Crystal  Symmetry  System  Method  Remark  Volume [Å^3/atom]  experiment
YLaC<sub>4</sub>  Cmmm  -  r²SCAN  -  15.6  -
HgMgTe<sub>2</sub>  Pmn2<sub>1</sub>  at 4 GPa  r²SCAN  doubtful: two programs disagree under PBEsol  31.8  -
RhNiCuAl3  Amm2  -  MACE-MPA-0 (machine-learned potential)  -  13.3  -
AlCuNi  Cmcm  -1.2% biaxial strain parallel to (010)  r²SCAN  -  11.5  -
SrO<sub>2</sub>  Immm  -  MACE-MPA-0 (machine-learned potential)  -  15.7  SrO2 (I4/mmm): volume = 13.76 Å³/atom (diffraction)
YNaSeTe  R3m  -  vdW-DF-C09  -  27.7  -
Zn<sub>4</sub>MgSe<sub>4</sub>Te  Cm  -  PBEsol  -  24.2  -
MgPb3S4  P3m1  -  r²SCAN  -  31.2  -
SnGe<sub>3</sub>Si<sub>6</sub>  I-4m2  -  PBEsol  -  22.0  -
HgSrBaSb<sub>2</sub>  Cmc2<sub>1</sub>  -  PBEsol  -  33.9  -
FeB  P-6m2  +0.75% biaxial strain parallel to (11-20)  SCAN  -  8.1  unstrained FeB (Pnma): volume = 8.23 Å³/atom (300 K, diffraction)
AlSe  Fm-3m  -  r²SCAN  -  20.1  -
CsRb2AsF6  R3  -  PBEsol  -  20.5  -
Zn<sub>2</sub>SnBe<sub>2</sub>Se<sub>5</sub>  Imm2  -  PBEsol  -  21.6  -
Sc<sub>2</sub>Cu<sub>2</sub>GeSn  P3m1  -  PBEsol  -  17.2  -
TaMo2Cu6Al3  Cmmm  -  HSE06  -  13.4  -
BePbSb2  I-42d  -  HSEsol  -  28.2  -
NbZrGe<sub>2</sub>Sb<sub>2</sub>  P4mm  -3% biaxial strain parallel to (001)  MACE-MPA-0 (machine-learned potential)  -  19.3  -
AlNi2  I4/mmm  -  PET-OMAD-S (machine-learned potential)  -  11.2  -
scheelite-type VScO<sub>4</sub>  -  -0.75% biaxial strain parallel to (001)  PBEsol  -  10.2  unstrained VScO4 (I41/amd): volume = 11.79 Å³/atom (296 K, diffraction)
Al<sub>2</sub>Mg<sub>2</sub>S<sub>2</sub>Se<sub>3</sub>  P-3m1  -  r²SCAN+D3(BJ)-ATM  -  21.9  -
Fr2CuAgTiTe4  C222  -  PET-MAD-S 1.6+D3(BJ) (machine-learned potential)  -  34.7  -
CoTi<sub>2</sub>  I4/mmm  at 4 GPa  r²SCAN+rVV10  -  13.9  CoTi2 (Fd-3m) at ambient pressure: volume = 12.70 Å³/atom (diffraction)
Cd<sub>8</sub>S<sub>2</sub>Te<sub>3</sub>Se<sub>3</sub>  P1  -  SevenNet-l3i5 (machine-learned potential)  -  31.2  -